First-principles data

## Nb$_{4}$CN$_{3}$ in P3m1, No. 156, P3m1 atomic arrangement with 12% mixed pairs
PET-OMat-S (machine-learned potential) results
volume: 11 Å³/atom

## Pt in Fm-3m
DFT-PBE results
density of states within about 0.2 eV of the Fermi level: 1.872 states/eV per atom
mean Fermi velocity: 4.128 10⁵ m/s
shear modulus (Hill average): 60.00 GPa
Young's modulus (Hill average): 166.6 GPa
elastic constant C11: 311.4 GPa
elastic constant C12: 218.5 GPa
experiment: shear modulus = 61 GPa (fcc, commercial purity), Young's modulus = 173 GPa (293 K, 99.9% Pt), C11 = 347 GPa (fcc), C12 = 251 GPa (cubic, single crystal, 298 K)

## W$_{3}$MoSe$_{8}$ in P$\bar{6}$m2, No. 187, lattice parameters set to W$_{3}$MoS$_{8}$ values
DFT-PBEsol results
hole mass (harmonic mean over directions): 0.919 m_e

## WO3 in Pm-3m
DFT-r2SCAN results
lowest optical phonon at the zone centre (negative if imaginary): -267.4 cm⁻¹

## CdSnO$_{2}$ in P4/nmm, No. 129, at p = 1.5 GPa
DFT (LDA) results
electron effective mass: 0.46 m_e

## CrMnSe2 in P-3m1
MACE-MPA-0 (machine-learned potential) results
remark: not the ground state
volume: 19 Å³/atom

## Pb2SSe in C2/m
PET-MAD-S 1.6 (machine-learned potential) results
lowest optical phonon at the zone centre (negative if imaginary): 35.41 cm⁻¹

## CuGaO$_{2}$ in I4mm, No. 107, at p = 16 GPa
r2SCAN+D3(BJ) results
calculated band gap: 0.0 eV
experiment: CuGaO2 (phase not stated) at ambient pressure: optical gap = 3.6 eV (direct absorption edge, at F and L points)

## α-cristobalite SiO2 in P41212
non-SCC DFTB (tight binding) results
bulk modulus: 16 GPa
experiment: bulk modulus = 16.4 GPa (Hill average of Brillouin-scattering elastic constants)

## MnSe2O6 in P21/c, -1.5% uniaxial strain along [001]
LAK results
remark: doubtful
electron effective mass: 1.31 m_e

## Pb$_{2}$ZrSnO$_{6}$ in Amm2, No. 38
DFT-PBEsol results
formation energy: -2.0 eV/atom

## PdCdIn$_{8}$ in C222, No. 21
DFT-PBEsol results
formation energy: -0.1 eV/atom

## B1 GaAs
DFT (LDA) results
volume: 18 Å³/atom
experiment: GaAs (F-43m): volume = 22.59 Å³/atom (diffraction)

## Ta$_{2}$NbC$_{3}$ in P$\bar{6}$2m, No. 189
rSCAN results
density of states within about 0.2 eV of the Fermi level: 0.562 states/eV per atom

## CuInF$_{4}$ in C2/m, No. 12, (001) biaxial strain, ε = -1.6%
PBE+D3(BJ) results
remark: doubtful
lowest optical phonon at the zone centre (negative if imaginary): 65.21 cm⁻¹

## KAuO$_{2}$ in Cmcm, No. 63, uniaxial strain ε = +2% along [001]
DFT-PBE results
lattice constant a: 4.496 Å
lattice constant b: 11.94 Å
lattice constant c: 6.193 Å
density: 5.357 g/cm³
mean distance to the nearest neighbour: 2.205 Å
shortest distance from K to its first shell of neighbours: 2.720 Å
experiment: unstrained KAuO2 (Pmmm): density = 7.06 g/cm³ (X-ray powder diffraction)